{"formula": "Rh2Cu5", "sg": "C2/c", "case": "(001) face, 10.0 Å film", "xc": "r2SCAN+D3(BJ)", "E_vac − EF [eV]": 4.39}
{"formula": "Au3Ag8", "sg": "C2/m", "xc": "EAM (force field)", "remark": "without LO-TO splitting", "highest Γ-point phonon frequency [cm⁻¹]": 168}
{"formula": "ZnInNO", "sg": "Pca21", "xc": "r²SCAN", "median ħω of optical transitions [eV]": 5.191}
{"formula": "Co5Pd2", "sg": "C2/m", "xc": "MEAM (force field)", "atomic volume [A^3/atom]": 12.2}
{"formula": "CsH2N", "sg": "P21/m", "case": "(110) face, 9.6 Å film", "xc": "PBEsol", "surface energy σ [J/m^2]": 0.05}
{"formula": "Rh2O3(II)-type Fe2O3", "case": "nickel incorporated on the iron sublattice, 1 in 16", "xc": "r²SCAN", "remark": "doubtful: the run may have ended in a false, metastable or unconverged electronic or spin state", "substitutional energy [eV]": 4.00}
{"formula": "BaCuBSe3", "sg": "C2/m", "case": "(001) face, 14.1 Å film", "xc": "r²SCAN", "electron affinity χ [eV]": 3.37}
{"formula": "Ta4W3", "sg": "Fmmm", "xc": "BEEF-vdW", "electronic density of states near the Fermi level (within about 0.4 eV) [states/eV per atom]": 0.834}
{"formula": "Sn5Ge3Te4", "sg": "Cm", "xc": "LDA", "remark": "doubtful: it includes the strain energy of another functional's geometry", "mixing enthalpy with respect to Cmcm Sn2Te and Cmcm Ge2Te [meV per atom]": 45.75}
{"formula": "Mn6FeCo5", "sg": "Immm", "case": "(001) surface, 11.9 Å film", "xc": "HISS", "remark": "doubtful", "E_vac − EF [eV]": 3.86}
{"formula": "Al2S3", "sg": "I41md", "xc": "vdW-DF-cx", "remark": "doubtful: it includes the strain energy of another functional's geometry", "formation energy [eV/atom]": -1.17, "observed": "Al2S3 (P61): formation enthalpy = -724 kJ/mol (single crystal, 298 K)"}
{"formula": "Sb4Se3Te3", "case": "lead incorporated on the antimony sublattice (site 2 of 4) in a sheet, 1 in 8", "xc": "PBEsol", "remark": "doubtful: the moment doesn't fit the electron count, so bands are partly filled on this k-mesh", "theoretical largest energy gap near the Fermi level [eV]": 0.467, "theoretical HOMO-LUMO gap [eV]": 0.000}
{"formula": "BaMg3", "sg": "Fm-3m", "case": "(110) face, 22.0 Å film", "xc": "HSE06", "remark": "doubtful: it includes the strain energy of another functional's geometry", "surface energy σ [J/m^2]": 0.50}
{"formula": "LaYO4", "sg": "Cm", "case": "(010) surface, 5.9 Å film", "xc": "r²SCAN", "mean NN distance [Å]": 1.985, "height difference between the highest and lowest nuclei in the film [Å]": 4.021, "shortest interatomic distance [Å]": 1.483}
{"formula": "Ti2RhC", "sg": "R-3m", "case": "nitrogen incorporated on the carbon sublattice, 1 in 7", "xc": "r2SCAN+SOC", "electronic density of states near the Fermi level (within about 0.4 eV) [states/eV per atom]": 0.613}
{"formula": "NaLiRu2O4", "sg": "Fdd2", "xc": "MACE-MPA-0 (machine-learned potential)", "mixing enthalpy with respect to Pnnm LiRuO2 and Pnnm NaRuO2 [meV per atom]": 16.17}
{"formula": "YbPtGe", "sg": "Pnma", "case": "(010) face, 8.7 Å film", "xc": "HSE06", "theoretical band gap [eV]": 0.00, "observed": "bulk YbPtGe (Pnma): band gap = 0 eV (a metal, no gap)"}
{"formula": "HfNi2Si2", "sg": "P4/nmm", "case": "(100) face, 7.4 Å film", "xc": "vdW-DF2", "remark": "doubtful: it includes the strain energy of another functional's geometry", "surface energy σ [J/m^2]": 1.44}
{"formula": "NbMo3As6", "sg": "Cm", "case": "neutral vacancy on the arsenic sublattice (site 4 of 6), 30-atom cell, from the pure elements", "xc": "HSE06", "remark": "doubtful: it includes the strain energy of another functional's geometry", "E_form [eV]": 3.32}
{"formula": "Sn2Ge9Si", "sg": "P3m1", "case": "antimony incorporated on the germanium sublattice (site 7 of 9), 1 in 36", "xc": "r2SCAN+rVV10", "remark": "doubtful", "substitutional energy [eV]": 0.60}
{"formula": "ZrTaIr2", "sg": "P4/mmm", "case": "(110) surface, 10.5 Å film", "xc": "HSE06", "remark": "doubtful: it includes the strain energy of another functional's geometry", "surface energy σ [J/m^2]": 2.54}
{"formula": "Ir3RhAl6", "sg": "P3m1", "case": "neutral vacancy on the aluminum sublattice (site 5 of 6), 30-atom cell", "xc": "HSE12s", "electronic density of states near the Fermi level (within about 0.4 eV) [states/eV per atom]": 0.421}
{"formula": "polar orthorhombic ZrO2", "case": "platinum incorporated on the zirconium sublattice, 1 in 16", "xc": "MACE-MPA-0+D3(BJ) (machine-learned potential)", "substitutional energy [eV]": 9.74}
{"formula": "WAl12", "sg": "Im-3", "case": "germanium incorporated on the tungsten sublattice, 1 in 4", "xc": "r²SCAN", "electronic density of states near the Fermi level (within about 0.4 eV) [states/eV per atom]": 0.302}
{"formula": "SrCu", "sg": "Pnma", "case": "neutral B interstitial, 32-atom cell, Cu-rich", "xc": "HSE06", "remark": "doubtful: it includes the strain energy of another functional's geometry", "E_form [eV]": 1.65}
{"formula": "CoPt2Ni", "sg": "I4/mmm", "case": "(100) face, 5.7 Å film", "xc": "PBEsol", "E_vac − EF [eV]": 5.32}
{"formula": "chalcopyrite CdGeAs2", "sg": "I-42d", "case": "Zr substituting for Cd, 1 in 8", "xc": "TASK", "total magnetic moment per cell [μ_B]": 1.926, "maximum local spin moment [μ_B]": 0.837}
{"formula": "CrFeRh14", "sg": "P4/mmm", "case": "neutral iron on the rhodium site (site 2 of 5), 32-atom cell, from the pure elements", "xc": "SevenNet-0 (machine-learned potential)", "E_form [eV]": -0.45}
{"formula": "BaPdZnAl", "sg": "R3m", "case": "(11-20) face, 8.7 Å film", "xc": "LDA", "remark": "doubtful", "electronic density of states near the Fermi level (within about 0.2 eV) [states/eV per atom]": 0.740}
{"formula": "Ba5SeS3Te", "sg": "Cm", "xc": "HSE06", "formation energy [eV/atom]": -2.22}
{"formula": "Nb2W2MoC5", "sg": "P3m1", "case": "neutral vacancy on the tungsten sublattice (site 1 of 2), 40-atom cell", "xc": "v2-sregTM", "electronic density of states near the Fermi level (within about 0.4 eV) [states/eV per atom]": 0.444}
{"formula": "BaIn2S2Se2", "sg": "Cccm", "case": "phosphorus incorporated on the sulfur sublattice, 1 in 8", "xc": "r2SCAN+D3(BJ)-ATM", "theoretical HOMO-LUMO gap [eV]": 0.838}